## rocksalt AgCl (Fm-3m, No. 225), K replacing Ag, on 1 of 16 sublattice sites
optB88-vdW results
calculated largest eigenvalue gap in the neighborhood of the Fermi level: 1.210 eV
calculated electronic gap between occupied and empty levels: 1.210 eV
lab value: undoped AgCl (Fm-3m): band gap 3.2 eV (298 K)

## W2Mo2SSe7 (P3m1), neutral W-on-Mo antisite (site 2 of 2), 36-atom cell
HSE06@PBE results
calculated largest eigenvalue gap in the neighborhood of the Fermi level: 1.150 eV
calculated electronic gap between occupied and empty levels: 1.150 eV

## ordered Ga0.25Al0.75N (P-43m, No. 215)
PBE0@PBE results
calculated largest eigenvalue gap in the neighborhood of the Fermi level: 5.298 eV
calculated electronic gap between occupied and empty levels: 5.298 eV
lab value: Ga0.25Al0.75N (alloy, wurtzite, P63mc): band gap 5.25 eV (film, 300 K, deep-UV photoluminescence)

## LiBGeO4 (I-4, No. 82), neutral B vacancy, supercell size: 35 atoms
HSE06@PBE results
calculated largest eigenvalue gap in the neighborhood of the Fermi level: 3.510 eV
calculated electronic gap between occupied and empty levels: 2.366 eV
total spin moment ms of the cell: 3 μ_B
largest single-site spin moment (m_max): 0.393 μ_B

## ZnAl2SiO6 (P-3m1, No. 164), neutral Si-on-Zn antisite defect, supercell size: 40 atoms
PBE+D3(BJ) results
calculated largest eigenvalue gap in the neighborhood of the Fermi level: 2.385 eV
calculated electronic gap between occupied and empty levels: 0.000 eV

## W2MoS4Se2, sheet
HSE03 results
calculated largest eigenvalue gap in the neighborhood of the Fermi level: 1.929 eV
calculated electronic gap between occupied and empty levels: 1.929 eV

## Y3Sc2GaN6 (P3m1, No. 156)
PBE results
calculated largest eigenvalue gap in the neighborhood of the Fermi level: 0.312 eV
calculated electronic gap between occupied and empty levels: 0.312 eV

## LaYNb2O8 (C2), neutral O vacancy (site 1 of 4), 24-atom cell
HSE06@PBE results
calculated largest eigenvalue gap in the neighborhood of the Fermi level: 3.446 eV
calculated electronic gap between occupied and empty levels: 1.822 eV

## GaAl5As6 (P3m1, No. 156)
B3LYP results
calculated largest eigenvalue gap in the neighborhood of the Fermi level: 2.337 eV
calculated electronic gap between occupied and empty levels: 2.337 eV

## Al2CS (R3m, No. 160), Sb replacing S, on 1 of 7 sublattice sites
PBEsol results
calculated largest eigenvalue gap in the neighborhood of the Fermi level: 0.986 eV
calculated electronic gap between occupied and empty levels: 0.000 eV

## B5P3As2 (Imm2)
r2SCAN results
calculated largest eigenvalue gap in the neighborhood of the Fermi level: 1.264 eV
calculated electronic gap between occupied and empty levels: 1.264 eV

## rucklidgeite (PbBi2Te4)
rVV10 results
calculated largest eigenvalue gap in the neighborhood of the Fermi level: 0.420 eV
calculated electronic gap between occupied and empty levels: 0.420 eV
lab value: band gap 0.23 eV (an indirect gap, at 17 K, by angle-resolved photoemission, on a single crystal)

## ordered InGa0.5Al0.5O3 (P-6m2, No. 187)
PBEsol results
calculated largest eigenvalue gap in the neighborhood of the Fermi level: 1.846 eV
calculated electronic gap between occupied and empty levels: 1.846 eV

## LiAg2Br3 (P2/m, No. 10)
WC results
calculated largest eigenvalue gap in the neighborhood of the Fermi level: 0.693 eV
calculated electronic gap between occupied and empty levels: 0.693 eV

## ordered Ga0.5Al0.5N (P3m1, No. 156), neutral N vacancy (next to 1 Al and 3 Ga), supercell size: 36 atoms
PBE results
remark: doubtful: the moment doesn't fit the electron count, so bands are partly filled on this k-mesh
calculated largest eigenvalue gap in the neighborhood of the Fermi level: 2.291 eV
calculated electronic gap between occupied and empty levels: 0.000 eV

## zinc-blende InP (F-43m), neutral P vacancy, 32-atom cell
PBE+D3(BJ) results
calculated largest eigenvalue gap in the neighborhood of the Fermi level: 0.844 eV
calculated electronic gap between occupied and empty levels: 0.000 eV
lab value: undoped InP (zinc blende, F-43m): band gap 1.34 eV (300 K)